Simulation summary

compound, symmetry, expt., functional, computed band gap [eV]
LuAlCO, No. 164, -, hybrid DFT (HSE06), 1.3
Li7Mg4N5, No. 166, -, DFT (r2SCAN), 0.3
half-Heusler LiMgP, -, "band gap = 2.3 eV (cubic MgAgAs type (C1b, half-Heusler), powder, 300 K, UV-Vis diffuse reflectance)", GW (G₀W₀@r²SCAN), 2.7
Ca8Si17O36F12, P2, -, DFT (r2SCAN), 5.8
KAgMgTe2, P2/m, -, hybrid DFT (HSE06), 2.3
K2GeBr2Cl2, No. 55, -, r²SCAN+rVV10, 2.8
La5YF18, No. 5, -, hybrid DFT (HSE06), 9.8
CsAgTe, No. 194, -, r²SCAN+rVV10, 1.0
Li2BeH4, No. 7, -, DFT (r2SCAN), 4.9
AuHS, C2/m, -, r²SCAN+D4, 1.5
Li2CuTaO4, No. 12, -, hybrid DFT (HSE06), 3.0
LiZn6Al, No. 225, -, DFT (PBE), 0.0
ScZr2Te, I-4, -, DFT (r2SCAN), 0.0
PdPb2, No. 205, "PdPb2 (C16, I4/mcm): band gap = 0 eV (a metal, no gap)", DFT (PBE), 0.0
Na3VS4, No. 114, -, hybrid DFT (HSE06), 2.0
Ti3Te4, P63/m, -, DFT (PBEsol), 0.0
Sr3Mn4Hg2P6, No. 12, -, hybrid DFT (HSE06), 1.2
LiAlF4, C2/m, -, hybrid DFT (HSE06), 9.3
Sr4Al6O11Te, No. 8, -, hybrid DFT (HSE06), 3.7
RhI2Cl, No. 12, -, hybrid DFT (HSE06), 1.8
alpha-LiGaO2, -, LiGaO2 (Pna21): band gap = 5.2 eV, evGW0, 7.2
KH4ClF4, No. 121, -, hybrid DFT (HSE06), 7.5
YZnAsO, P4/nmm, band gap = 1.9 eV (optical), DD-r²SCANH with spin-orbit coupling, 2.0
MoO2Cl2, No. 42, -, hybrid DFT (HSE06), 3.3
Li2ThN2, No. 147, -, DD-r²SCANH with spin-orbit coupling, 3.5
Tl2BiF5, No. 42, -, hybrid DFT (HSE06), 4.4
Li8Ca3ZnF16, No. 129, -, DFT (r2SCAN), 5.2
BaPbSn2O6, No. 44, -, an optimally tuned hybrid with spin-orbit coupling, 3.0
Li2BC, R-3m, -, DFT (r2SCAN), 0.0
K4AgCl5, No. 79, -, hybrid DFT (HSE06), 4.7
Sr3YRhO6, R-3c, -, hybrid DFT (HSE06), 4.1
Tl2SeO3, No. 12, -, hybrid DFT (HSE06), 3.4